First-principles data

[PET-OMat-S (machine-learned potential)] MoNb2TiN4 in P3m1 (remark: without LO-TO splitting): highest phonon wavenumber at q = 0 (without LO–TO splitting) = 611 cm-1
[r2SCAN] cubic ZnTe, biaxially strained by -0.5% in the (001) plane (remark: without LO-TO splitting): highest phonon wavenumber at q = 0 (without LO–TO splitting) = 178 cm-1 [measured: unstrained ZnTe (F-43m): highest zone-centre phonon = 176.8 cm⁻¹ (inelastic neutron scattering at room temperature)]
[AM05] BaRuSb in P4/nmm (remark: without LO-TO splitting): highest phonon wavenumber at q = 0 (without LO–TO splitting) = 217 cm-1
[LDA] CdNaKTe2 in I-4m2 (remark: without LO-TO splitting): highest phonon wavenumber at q = 0 (without LO–TO splitting) = 220 cm-1
[PBEsol] HgAu2GeTe4 in I-42m, uniaxial strain ∥ [100]: -1% (remark: without LO-TO splitting): highest phonon wavenumber at q = 0 (without LO–TO splitting) = 203 cm-1
[PET-MAD-S 1.6 (machine-learned potential)] HgCd2SSe2 in P3m1, on the lattice of HgZn2SSe2 (remark: without LO-TO splitting): highest phonon wavenumber at q = 0 (without LO–TO splitting) = 328 cm-1
[PBEsol] CuGePSe in R3m, in the CuGePS lattice (remark: without LO-TO splitting): highest phonon wavenumber at q = 0 (without LO–TO splitting) = 413 cm-1
[PBEsol] RhNaK2F6 in Fm-3m (remark: without LO-TO splitting): highest phonon wavenumber at q = 0 (without LO–TO splitting) = 564 cm-1
[r2SCAN] InAsO4 in Cmcm (remark: without LO-TO splitting): highest phonon wavenumber at q = 0 (without LO–TO splitting) = 912 cm-1
[r2SCAN] Sn2La4Ca2ON in I4/mmm (remark: without LO-TO splitting): highest phonon wavenumber at q = 0 (without LO–TO splitting) = 338 cm-1
[HSE06] Sc2TaAsO8 in Cmmm (remark: without LO-TO splitting): highest phonon wavenumber at q = 0 (without LO–TO splitting) = 849 cm-1
[HSE06] GaSr2O4 in I4/mmm (remark: without LO-TO splitting): highest phonon wavenumber at q = 0 (without LO–TO splitting) = 586 cm-1